| compound | space group | case | theory | remark | result | expt. |
|---|---|---|---|---|---|---|
| InGeTe₃ | P3̄1m | - | HSE06+D3 | - | formation energy -0.24 eV per atom | - |
| Hf₇Mo(P₂O₇)₈ | P1 | - | r²SCAN | - | density 3.90 g/cm³; energy above competing phases 0 meV/atom; cohesive energy 6.10 eV/atom | - |
| NaCl-type RbBr | - | - | r2SCAN+rVV10 | - | formation energy -1.98 eV per atom | formation enthalpy -394.6 kJ/mol, or -2.045 eV/atom (cubic, 298 K) |
| D8m W₅Si₃ | - | - | LDA | - | formation energy -0.23 eV per atom | formation enthalpy -134.4 kJ/mol (tetragonal) |
| Ce₂Nd₂O₇ | Cmcm | - | r²SCAN | 4f moments left out | net magnetic moment 0.00 μB per atom | - |
| HfWTc2 | Fm-3m | - | r²SCAN | - | net magnetic moment 0.00 μB per atom | - |
| Ag₁₆Hg₇MnSn₈Se₈S₂₄ | Cm | - | r2SCAN+rVV10 | - | shear modulus 12 GPa; Young's modulus 34 GPa | - |
| Ca₂Pt₃Si₅ | Ibam | - | r²SCAN | - | density 7.78 g/cm³; energy above competing phases -31 meV/atom; cohesive energy 5.34 eV/atom; states at Fermi level 0.27 per eV per atom | - |
| Pd₃Au₂Bi(112̄0) surface | P3̄m1 | - | RPBE | - | adsorption energy of OOH by RPBE 4.26 eV | - |
| La₁₁In₈Ga₁₂HfO₄₈ | F222 | spin-paired calculation | r2SCANh | - | density 6.56 g/cm³ | - |
| Ba2PN3 | Cmce | - | r²SCAN | - | net magnetic moment 0.00 μB per atom | - |
| Ti3Tc | Immm | - | r²SCAN | - | density 6.23 g/cm³; energy above competing phases -15 meV/atom; cohesive energy 5.40 eV/atom; states at Fermi level 1.03 per eV per atom | - |
| Cr₂Si₂O₇ | C2/m | - | r²SCAN | - | formation energy -2.66 eV per atom | - |
| Zn2Ge3O8 | P4332 | - | HSE06 | - | calculated least direct gap 4.64 eV; density 5.68 g/cm³; energy above competing phases 7 meV/atom | density 5.72 g/cm³ (ordered spinel, X-ray density) |
| SrCa2Sc6O12 | P-3 | - | r2SCAN+rVV10 | - | volume 12.0 Å³ per atom | - |
| GdMnAl₄ | Cmcm | - | r²SCAN | - | shear modulus 51 GPa; Young's modulus 127 GPa | - |
| LiNi₃AlO₅ | Cm | - | r2SCAN+U | - | density 5.55 g/cm³; energy above competing phases 43 meV/atom | - |
| Ac2SnTe | I41/amd | (100) surface | r²SCAN | - | work function 3.31 eV | - |
| Sc₃AsTe₃ | I4₁32 | elements: metals | r2SCAN+rVV10 | - | energy of the cheapest swap of two unlike atoms 1.05 eV | - |
| SrNi2Sb2 | I4/mmm | - | r2SCAN+rVV10 | - | density 7.11 g/cm³; energy above competing phases 13 meV/atom; cohesive energy 4.04 eV/atom; states at Fermi level 0.46 per eV per atom | - |
| In3PTe3 | Pmn21 | (110) surface | r²SCAN | on (110), next to In and Te | barrier to splitting adsorbed H2 in r2SCAN 0.65 eV; barrier to splitting gaseous H2 in r2SCAN 0.601 eV; energy of H2's fragments side by side in r2SCAN 0.42 eV; transition-state energy for splitting H2 in r2SCAN 0.60 eV | - |
| β-CdP₂ | - | - | r²SCAN | no self-trapped carrier was found | hole self-trapping energy 0.00 eV | - |
| Ag5SbS4 | Cmc21 | - | DD-r2SCANH with spin-orbit coupling | - | calculated band gap 1.65 eV | band gap 1.62 eV (stephanite, powder, diffuse reflectance spectroscopy) |
| SnVO₄(100) surface | I4₁md | - | r2SCAN+U+rVV10 | - | ionization potential 5.72 eV | - |
| NbMoB | Cmcm | face: (0 1 0) | PBEsol | - | mean surface energy of the equilibrium shape 3.35 J/m²; share of the equilibrium shape on its main form of face 29 %; flatness of the equilibrium shape 1; elongation of the equilibrium shape 1.01; sphericity of the equilibrium shape 0.96; formation energy of a 5 nm particle -0.218 eV per atom | - |
| ordered Mg₀.₅Zn₀.₅S | I4̄2d | - | r²SCAN | - | density 3.03 g/cm³; energy above competing phases 25 meV/atom; cohesive energy 3.57 eV/atom | - |
| Ca₃Bi₂O | Pbam | - | r²SCAN | - | volume 27.3 Å³ per atom | - |
| KAlTe2 | C2/c | - | r2SCAN+rVV10 | - | formation energy -0.94 eV per atom | - |
| TiVN₂ | P4/mmm | - | r²SCAN | - | density 5.67 g/cm³; energy above competing phases 25 meV/atom; cohesive energy 6.36 eV/atom; states at Fermi level 0.34 per eV per atom | - |
| Ge3As2Se6 | R-3m | - | G0W0 from r2SCAN | - | calculated band gap by G0W0 0.52 eV | - |
| Ta₂S | Pbcm | - | LDA | - | bulk modulus 175 GPa | - |
| Ba₈Sr₈Ti₁₅SnO₄₈ | I4mm | - | r2SCANh | - | formation energy -3.39 eV per atom | - |